Calculated properties

## IrCoGe (P6_3/mmc, no. 194), at 3 GPa
PBEsol results
density of states N(E) averaged over approximately E_F ± 0.2 eV: 0.683 states/eV per atom

## Rb2KMnO3 (C2/m)
PBE+U results
magnetic moment: 0.00 μB/atom

## K4ZnHgCl8 (Pm)
LDA results
remark: doubtful: it includes the strain energy of another functional's geometry
formation energy per atom: -1.67 eV per atom

## ZnSiO3 (Cm), +1% uniaxial strain along [001]
rigid-ion Morse (force field) results
mean atomic volume: 10.1 A^3/atom
experiment: unstrained ZnSiO3 (C2/c): volume 11.05 Å³/atom (diffraction)

## Sn2SSeTe2 (C2/m)
PBE results
theoretical energy gap: 0.00 eV

## PbCdSSe (P3m1)
LDA results
effective mass of electrons: 0.36 m_0

## cuprite copper(I) oxide
revPBE results
softest optical mode frequency at q = 0 (negative if unstable): 76.97 1/cm

## InN (indium(III) nitride)
PBEsol results
C44: 47.78 GPa
VRH Poisson's ratio: 0.327
H_V (empirical estimate): 8.141 GPa
polycrystalline longitudinal sound velocity: 5.496 km s⁻¹
transverse acoustic velocity v_T in polycrystalline form: 2.787 km s⁻¹
Debye temperature from elastic wave velocities: 373.7 K
experiment: nanoindentation hardness 8.8 GPa (295 K, nanoindentation on the basal faces), Debye temperature 660 K (wurtzite, calorimetric, calorimetry); InN (P63mc): C44 55 GPa (film, grazing-incidence inelastic x-ray scattering)

## SmKO2 (P6_3/mmc, no. 194)
PBE results
magnetic moment: 1.24 μB/atom

## Mg6Sb3As (R-3m, no. 166)
PBEsol results
formation energy per atom: -0.29 eV per atom

## cubic perovskite SrNbO3 (Pm-3m, no. 221)
PET-OMat-S (machine-learned potential) results
mean atomic volume: 13.7 A^3/atom
experiment: SrNbO3 (Pnma): volume 13.07 Å³/atom (diffraction)

## InGaN2 (Cm)
HSE06@PBE results
theoretical E_g^dir: 1.293 eV
experiment: In0.5Ga0.5N (alloy, wurtzite, P63mc): band gap 1.75 eV (film, 295 K, optical absorption)

## Ge2Sb2Te5 (GST-225) (Cm, no. 8)
LDA results
mean atomic volume: 29.3 A^3/atom

## EuCo2Al9 (P6/mmm), at 15 GPa
PBE results
mean atomic volume: 15.2 A^3/atom
experiment: EuCo2Al9 (P6/mmm) at ambient pressure: volume 17.40 Å³/atom (293 K, diffraction)

## FePtAs (P-62m), -2.4% biaxial strain in the (0001) plane
PBE results
lattice constant a: 7.205 Å
lattice parameter c: 2.976 Å
ρ: 12.13 g/cc
average distance from each atom to its closest neighbor: 2.473 Å
shortest bond length from Fe to its first coordination sphere: 2.488 Å
longest Fe bond length in the first coordination shell: 2.976 Å

## Sr2ZrTiO6 (Fm-3m, no. 225), +2% uniaxial strain along [111]
PBEsol results
mean atomic volume: 13.0 A^3/atom

## Ta2Nb2CN3 (P-6m2, no. 187)
PET-OMAD-S (machine-learned potential) results
mean atomic volume: 10.8 A^3/atom

## PtTe2 (platinum ditelluride), two-dimensional structure
PBEsol results
valence band maximum below the vacuum level: 4.76 eV

## D022 NbPd3 (I4/mmm), +0.8% biaxial strain in the (100) plane
PBE results
mean atomic volume: 15.7 A^3/atom
experiment: unstrained NbPd3 (I4/mmm): volume 15.01 Å³/atom (diffraction)

## RbYS2 (R-3m, no. 166)
HSE06@PBE results
theoretical energy gap: 3.31 eV
experiment: RbYS2 (R-3m): band gap 4.04 eV (doped, band edge in photoluminescence excitation)

## Hf2Zr3TiN6 (P3m1, no. 156), -3.6% biaxial strain in the (0001) plane
PBEsol results
lattice constant a: 3.055 Å
lattice parameter c: 15.99 Å
ρ: 9.794 g/cc
average distance from each atom to its closest neighbor: 2.191 Å
shortest bond length from Hf to its first coordination sphere: 2.187 Å
longest Hf bond length in the first coordination shell: 2.201 Å

## InGa5Sc2N8 (P-42m)
PBEsol results
effective mass of electrons: 0.24 m_0

## Ta3NbO10 (Pm, no. 6), -1.2% biaxial strain in the (010) plane
PBE results
elastic strain energy: 7.487 meV/atom
average in-plane normal stress (+ tensile, − compressive): -6.941 GPa

## MnPtNi6 (Fm-3m), +2.4% biaxial strain in the (111) plane
SevenNet-0 (machine-learned potential) results
elastic strain energy: 12.05 meV/atom
average in-plane normal stress (+ tensile, − compressive): 6.619 GPa